DFT results

scandium sesquitelluride (Fddd), at 2 GPa by DFT-HSE06 => cell parameter a 8.154 Å, lattice parameter b 11.54 Å, length of lattice vector c 24.40 Å, mass density 5.472 g/cm3, average nearest-neighbor distance ⟨dNN⟩ 2.883 Å, smallest first-neighbour distance of scandium 2.880 Å [observed: Sc2Te3 (Fddd): a = 8.222, b = 11.629, c = 24.608 Å (298 K, diffraction, on the paper's own axes); Sc2Te3 (phase not stated) at ambient pressure: density 5.29 g/cm³]
BaSr2Ag3O6 (C2/m) by DFT-r2SCAN => cell parameter a 9.186 Å, lattice parameter b 5.976 Å, length of lattice vector c 6.887 Å, mass density 6.546 g/cm3, average nearest-neighbor distance ⟨dNN⟩ 2.249 Å, conventional unit-cell parameter β 100.7 °
CuCrO4 (Cmcm), +1.6% uniaxial strain along [100] by DFT-r2SCAN (remark: doubtful: this method may have relaxed the cell to another structure than the given one) => cell parameter a 5.597 Å, lattice parameter b 8.019 Å, length of lattice vector c 6.232 Å, mass density 4.264 g/cm3 [observed: CuCrO4 (CrVO4 structure type, orthorhombic, Cmcm): a = 5.439, b = 8.972, c = 5.89 Å (300 K, Cmcm setting, x-ray powder diffraction, on the paper's own axes)]
Na5CuN2 (I4/mmm), +1% uniaxial deformation along [001] by DFT-r2SCAN => cell parameter a 6.701 Å, length of lattice vector c 8.247 Å, mass density 1.852 g/cm3, average nearest-neighbor distance ⟨dNN⟩ 2.168 Å, smallest first-neighbour distance of sodium 2.269 Å, longest Na bond length in the first coordination shell 2.378 Å
Cr2Pd3Pt3 (Fmmm), no spin by DFT-PBEsol => cell parameter a 7.612 Å, lattice parameter b 7.672 Å, length of lattice vector c 7.639 Å, mass density 15.02 g/cm3, average nearest-neighbor distance ⟨dNN⟩ 2.696 Å
Cu2HgSnS4 (I-42m), at 2 GPa by DFT-r2SCAN => cell parameter a 5.540 Å, length of lattice vector c 10.83 Å, mass density 5.739 g/cm3, average nearest-neighbor distance ⟨dNN⟩ 2.336 Å, smallest first-neighbour distance of sulfur 2.285 Å, longest S bond length in the first coordination shell 2.551 Å [observed: Cu2HgSnS4 (tetragonal, I-42m) at ambient pressure: density 5.66 g/cm³ (from X-ray cell); Cu2HgSnS4 (I-42m) at ambient pressure: a = 5.57 Å]
ordered W0.25Mo0.75SSe0.5Te0.5 (P3m1) by r²SCAN+D3(BJ) => cell parameter a 3.284 Å, length of lattice vector c 51.92 Å, mass density 6.937 g/cm3, average nearest-neighbor distance ⟨dNN⟩ 2.502 Å
CaMgPd2Si2 (P-3m1), +1% uniaxial strain along [11-20] by DFT-r2SCAN => cell parameter a 4.234 Å, length of lattice vector c 7.022 Å, mass density 5.044 g/cm3, average nearest-neighbor distance ⟨dNN⟩ 2.621 Å, smallest first-neighbour distance of magnesium 2.734 Å, longest Mg bond length in the first coordination shell 2.862 Å
double perovskite Ba2CdWO6 by DFT-PBEsol => cell parameter a 8.334 Å, mass density 7.653 g/cm3, average nearest-neighbor distance ⟨dNN⟩ 2.160 Å, smallest first-neighbour distance of tungsten 1.922 Å, longest W bond length in the first coordination shell 1.922 Å
calcium dicarbide (I4/mmm), -3.6% equibiaxial strain in (110) by DFT-PBEsol => cell parameter a 3.781 Å, length of lattice vector c 6.117 Å, mass density 2.437 g/cm3, average nearest-neighbor distance ⟨dNN⟩ 1.647 Å, smallest first-neighbour distance of calcium 2.431 Å, longest Ca bond length in the first coordination shell 2.809 Å [observed: unstrained CaC2 (CaC2 I, tI6, I4/mmm): a = 3.88, c = 6.37 Å; unstrained CaC2 (I4/mmm): density 2.2 g/cm³ (298 K)]
Ti2SnN (P63/mmc), -2% equibiaxial strain in (0001) by DFT-r2SCAN => cell parameter a 3.094 Å, length of lattice vector c 13.73 Å, mass density 6.665 g/cm3, average nearest-neighbor distance ⟨dNN⟩ 2.313 Å, smallest first-neighbour distance of nitrogen 2.111 Å, longest N bond length in the first coordination shell 2.111 Å
Mn3Co5Pd2 (P3m1) by DFT-PBEsol => cell parameter a 2.533 Å, length of lattice vector c 20.13 Å, mass density 9.981 g/cm3, average nearest-neighbor distance ⟨dNN⟩ 2.431 Å
NbWFe2Co8 (P-4m2) by DFT-PBEsol => cell parameter a 4.588 Å, length of lattice vector c 12.99 Å, mass density 10.45 g/cm3, average nearest-neighbor distance ⟨dNN⟩ 2.402 Å
HfTiSe4 (C2) by r²SCAN+D3(BJ) => cell parameter a 12.65 Å, lattice parameter b 7.307 Å, length of lattice vector c 13.78 Å, mass density 6.365 g/cm3, average nearest-neighbor distance ⟨dNN⟩ 2.568 Å, conventional unit-cell parameter β 117.3 °
ordered Cd0.5Hg0.25Zn0.25S (Pm), +3% equibiaxial strain in (001) by DFT-r2SCAN => cell parameter a 6.878 Å, lattice parameter b 4.185 Å, length of lattice vector c 6.862 Å, mass density 5.205 g/cm3, average nearest-neighbor distance ⟨dNN⟩ 2.467 Å, smallest first-neighbour distance of mercury 2.560 Å
Zr2S (P63/mmc) by DFT-r2SCAN => cell parameter a 3.446 Å, length of lattice vector c 11.92 Å, mass density 5.810 g/cm3, average nearest-neighbor distance ⟨dNN⟩ 2.653 Å, smallest first-neighbour distance of sulfur 2.653 Å, longest S bond length in the first coordination shell 2.653 Å
ramsdellite titanium(IV) oxide (Pnma), -2.4% uniaxial deformation along [001] by DFT-HSE06 => cell parameter a 9.529 Å, lattice parameter b 2.958 Å, length of lattice vector c 4.776 Å, mass density 3.941 g/cm3, average nearest-neighbor distance ⟨dNN⟩ 1.883 Å, smallest first-neighbour distance of titanium 1.874 Å [observed: TiO2 (Pnma): a = 9.459, b = 2.958, c = 4.902 Å (diffraction, on the paper's own axes); unstrained TiO2 (TiO2-R (ramsdellite), Pnma): density 3.87 g/cm³]
LaNiGa3 (I4mm), +1.5% uniaxial deformation along [001] by DFT-r2SCAN => cell parameter a 4.253 Å, length of lattice vector c 10.38 Å, mass density 7.196 g/cm3, average nearest-neighbor distance ⟨dNN⟩ 2.546 Å, smallest first-neighbour distance of gallium 2.382 Å, longest Ga bond length in the first coordination shell 2.407 Å
LuScB2O6 (R-3) by DFT-HSE06 => cell parameter a 4.835 Å, length of lattice vector c 15.81 Å, mass density 5.253 g/cm3, average nearest-neighbor distance ⟨dNN⟩ 1.537 Å
bismuth sulphide (R-3c) by DFT-PBEsol => cell parameter a 7.122 Å, length of lattice vector c 18.56 Å, mass density 6.283 g/cm3, average nearest-neighbor distance ⟨dNN⟩ 2.786 Å [observed: Bi2S3 (bismuthinite, Pnma): density 6.78 g/cm³]
Hf4CrN5 (R-3m) by DFT-r2SCAN => cell parameter a 3.159 Å, length of lattice vector c 38.06 Å, mass density 12.66 g/cm3, average nearest-neighbor distance ⟨dNN⟩ 2.210 Å
HfScRu (Pmmm) by DFT-r2SCAN => cell parameter a 4.569 Å, lattice parameter b 4.588 Å, length of lattice vector c 10.72 Å, mass density 9.589 g/cm3, average nearest-neighbor distance ⟨dNN⟩ 2.828 Å, smallest first-neighbour distance of scandium 2.753 Å
PbSiGe2 (Pmm2) by DFT-r2SCAN => cell parameter a 4.170 Å, lattice parameter b 4.174 Å, length of lattice vector c 12.02 Å, mass density 6.039 g/cm3, average nearest-neighbor distance ⟨dNN⟩ 2.515 Å, smallest first-neighbour distance of silicon 2.456 Å
YCo2NiGa4 (R-3m), -1.5% uniaxial strain along [0001] by DFT-r2SCAN => cell parameter a 4.029 Å, length of lattice vector c 25.12 Å, mass density 7.678 g/cm3, average nearest-neighbor distance ⟨dNN⟩ 2.481 Å, smallest first-neighbour distance of yttrium 2.924 Å, longest Y bond length in the first coordination shell 2.924 Å
Mg3Cd2ZnTe6 (P-4m2), +0.5% uniaxial strain along [001] by DFT-HSE06 => cell parameter a 4.541 Å, length of lattice vector c 19.45 Å, mass density 4.672 g/cm3, average nearest-neighbor distance ⟨dNN⟩ 2.775 Å, smallest first-neighbour distance of zinc 2.703 Å, longest Zn bond length in the first coordination shell 2.703 Å
La2PdPtGa2N2 (P21/m) by DFT-r2SCAN => cell parameter a 7.908 Å, lattice parameter b 3.959 Å, length of lattice vector c 9.006 Å, mass density 8.797 g/cm3, average nearest-neighbor distance ⟨dNN⟩ 2.178 Å, conventional unit-cell parameter β 90.06 °
beryllium diphosphide (P21/c), at 5 GPa by DFT-HSE06 => cell parameter a 8.032 Å, lattice parameter b 6.742 Å, length of lattice vector c 6.929 Å, mass density 2.573 g/cm3, average nearest-neighbor distance ⟨dNN⟩ 2.099 Å, smallest first-neighbour distance of beryllium 2.085 Å [observed: BeP2 (phase not stated) at ambient pressure: density 2.49 g/cm³]
strontium orthogermanate (Fddd), +0.8% uniaxial deformation along [100] by DFT-r2SCAN => cell parameter a 6.640 Å, lattice parameter b 10.46 Å, length of lattice vector c 13.05 Å, mass density 4.572 g/cm3, average nearest-neighbor distance ⟨dNN⟩ 1.975 Å, smallest first-neighbour distance of oxygen 1.772 Å
HgGeSe (P21/m) by DFT-PBEsol => cell parameter a 3.953 Å, lattice parameter b 3.952 Å, mass density 8.222 g/cm3, average nearest-neighbor distance ⟨dNN⟩ 2.667 Å, conventional unit-cell parameter β 90.06 °
ordered NbCo2Al0.5Ga0.5 (P4/mmm), P4/mmm atomic arrangement with 33% mixed pairs by DFT-r2SCAN => cell parameter a 3.919 Å, length of lattice vector c 6.562 Å, mass density 8.540 g/cm3, average nearest-neighbor distance ⟨dNN⟩ 2.504 Å
NaCdBr3 (R-3) by DFT-PBEsol => cell parameter a 7.110 Å, length of lattice vector c 19.66 Å, mass density 4.344 g/cm3, average nearest-neighbor distance ⟨dNN⟩ 2.774 Å
C14H24N2NiO15P4 (C2/c) by r²SCAN+rVV10 => cell parameter a 18.63 Å, lattice parameter b 17.46 Å, length of lattice vector c 7.168 Å, mass density 1.943 g/cm3, average nearest-neighbor distance ⟨dNN⟩ 1.171 Å, conventional unit-cell parameter β 109.5 °